r2SCAN meta-GGA gives Ta₂V₃Sn in P6₃/mmc, #194 a bulk modulus of 186 GPa.

r²SCAN+rVV10 gives FrCuSb₂S₄ in C2/c, #15 a main component V_zz of the EFG tensor at Fr of -6.60 ×10²¹ V/m², a η of the EFG at Fr of 0.74, a main component V_zz of the EFG tensor at Cu of -4.11 ×10²¹ V/m², a η of the EFG at Cu of 0.46, a magnitude of C_Q(Cu) of 21.9 MHz and a highest pure quadrupole resonance frequency of copper of 11.3 MHz.

r²SCAN+rVV10 predicts that K₃MoO(SH)S₃ in Pmn2₁, #31 has an E_hull of 0.0 meV per atom, a cohesive energy per atom of 3.91 eV per atom and a density of 2.47 g/cc.

r2SCAN meta-GGA predicts that ordered W₀.₅Mo₀.₅Ni in Pm, #6 has a 400–700 nm absorption cross section per volume of a sphere in water in the small-particle limit of 9.3 μm²/μm³ and a 700–1350 nm absorption cross section per volume of a sphere in water in the small-particle limit of 3.7 μm²/μm³.

r²SCAN+rVV10 gives Tl₈S₃I₂ in C2/m, #12 a main component V_zz of the EFG tensor at I of 14.8 ×10²¹ V/m², a η of the EFG at I of 0.32, a magnitude of C_Q(I) of 247 MHz and a highest pure quadrupole resonance frequency of iodine of 72.6 MHz.

r2SCAN meta-GGA predicts that dysprosium stannate in Fd3̄m, #227 has a ratio of bulk modulus to shear modulus of 1.83, a longitudinal sound velocity of 6.41 km s⁻¹, a transverse sound velocity of 3.61 km s⁻¹, an average elastic wave velocity v_m of 4.01 km s⁻¹, a Debye temperature θ_D of 512 K and a minimum lattice thermal conductivity of 1.4 W/m·K.

r2SCAN meta-GGA predicts that chromium nitride in Cmcm, #63 has a G-modulus of 199 GPa, a Young's modulus (Y) of 478 GPa, a Poisson's coefficient ν of 0.20, a density of 6.20 g/cc, a bulk modulus (K) of 261 GPa and an A^U of 0.16. Experiment gives CrN (Fm-3m) a Young's modulus of 400 GPa (298 K) and a Poisson's ratio of 0.22 (film). Experiment gives CrN (Pnma) a bulk modulus of 262 GPa (powder, 295 K, synchrotron XRD in a diamond-anvil cell). Experiment gives CrN (cubic, Fm-3m) a density of 6.14 g/cm³ (theoretical).

r2SCAN meta-GGA predicts that BaSrMgAg in Amm2, #38 has a nearest-neighbour Mg–Ag distance of 2.85 angstrom, a nearest-neighbour Sr–Ag distance of 3.47 angstrom and a nearest-neighbour Ba–Mg distance of 3.63 angstrom.

r2SCAN meta-GGA predicts that Y2RuPtC in P4/mmm has an E_f of -0.69 eV per atom.

r2SCAN meta-GGA predicts that Ba₂Au₆ZnBi in C2/m, #12 has an Im ε_inter at ħω = 3 eV of 7.5 and an Im ε_inter at ħω = 5 eV of 5.2.

r2SCAN meta-GGA gives SrBiSbO₆ in P3̄1c, #163 an effective mass of electrons of 0.51 m_e.

r²SCAN+rVV10 predicts that Fr₂NbAtBr₅ in I4mm, #107 has a m_e* in the ab plane of 1.8 m_e and an electron mass parallel to the c-axis of 4.2 m_e.